Calculated properties

Crystal & Space group & Case & Theory & Remark & Result & experiment \\
\hline
NbMoSe$_2$Te$_2$ & #187 & substitutional tantalum on the molybdenum site (Ta$_{\mathrm{Mo}}$), 1 in every 4 substituted & PBE & doubtful: it includes the strain energy of another functional's geometry & energy of substitution -0.40 eV & - \\
Hf2ZrSSe5 & Cm & - & PET-OMAD-S+D3(BJ) (machine-learned potential) & - & compression modulus 44 GPa & - \\
SiGe & R-3m & - & r2SCAN & doubtful: it includes the strain energy of another functional's geometry & formation energy per atom 0.02 eV atom⁻¹ & - \\
L11 PtAg(10$\bar{1}$0) surface & - & t$_{film}$ = 4.9 Å & PBE & doubtful & N(E) within ~0.2 eV of E$_F$ 0.709 states/eV per atom & - \\
InAl$_2$P$_2$As & #44 & - & PBEsol & - & directionally averaged hole effective mass (harmonic mean) 0.250 m_0; maximum phonon frequency at Γ (simulation cell) 415.2 cm-1 & - \\
BN & P-6m2 & sheet, 2 layers & PBE0@PBE & - & calculated band gap 6.40 eV & BN (P-6m2): optical gap 6.1 eV (film, 1 layer, 10 K, deep-UV reflectance and photoluminescence) \\
BaSrCu4O4 & I-4m2 & - & SevenNet-l3i5 (machine-learned potential) & - & compression modulus 70 GPa & - \\
SnGe$_2$Se$_2$Te & #156 & - & r2SCAN & doubtful: it includes the strain energy of another functional's geometry & formation energy per atom -0.19 eV atom⁻¹ & - \\